Simulation summary

Formula & Symmetry & Case & Method & Remark & Result & measured \\
\hline
monoclinic ordered GeS0.4Te0.6 (010) & Cm & 4.0 Å thick layer & PBEsol & - & surface energy 0.24 J/m² & - \\
orthorhombic N3Nb4 & Fmmm & - & SCAN & - & density of states within about 0.4 eV of the Fermi level 0.353 states/eV per atom & - \\
rhombohedral Cl3Cs2I3Pt & R3m & - & PBE & - & theoretical band gap 1.18 eV & - \\
TlSe-type InTe2Tl (101) & I4/mcm & 10.8 Å thick layer & optB88-vdW & doubtful: the cells may differ in a second way, such as a distortion that only some of them made, so their differences needn't come from the stated change & ionization potential 4.47 eV & - \\
trigonal Mo2Nb & P-3m1 & - & PBEsol & without LO-TO splitting & highest zone-center phonon frequency 217 cm⁻¹ & - \\
ordered Sb2S1.5Se1.5 & - & 2D slab & rVV10 & - & electron affinity 4.51 eV & - \\
3R-molybdenum disulfide & R3m & 2D slab, 3 ML & PBEsol & doubtful & ionization potential 5.20 eV & MoS2 (2H monolayer, P63/mmc): ionisation energy 6.02 eV (monolayer, UPS) \\
trigonal Ag5Hg & P3m1 & - & PBEsol & doubtful: it includes the strain energy of another functional's geometry & formation energy 0.05 eV per atom & - \\
GeSi4C & P3m1 & - & PBEsol & - & volume 17.3 Å³ per atom & - \\
trigonal B2CTe & P3m1 & - & rev-vdW-DF2 & - & volume 12.8 Å³ per atom & - \\
cubic MgNi (110) & Pm-3m & 8.5 Å thick layer & PBEsol & - & density of states within about 0.2 eV of the Fermi level 0.498 states/eV per atom & - \\
monoclinic HfMgO8Ta2 & C2 & neutral Ta monovacancy (VTa) (site 1 of 2), supercell of 24 atoms & PBE & - & net spin moment of the cell 5 μB & - \\
rhombohedral gallium phosphide (0001) & R-3m & 12.6 Å thick layer & PBEsol+D3+SOC & - & work function 4.47 eV & GaP (F-43m): work function 4.7 eV \\
orthorhombic AgAu2Pt3 & Amm2 & - & PET-OMAD-S (machine-learned potential) & - & volume 15.9 Å³ per atom & - \\
orthorhombic CN4Si2 (100) & Aea2 & 13.8 Å thick layer & PBEsol & - & ionization potential 6.62 eV & - \\
Ni2Ga3 & P-3m1 & (0001) surface, 14.8 Å film & PBE & - & mean distance to the nearest neighbour 2.455 Å; distance between the film's outermost nuclei 13.36 Å; shortest distance between two atoms 2.412 Å & - \\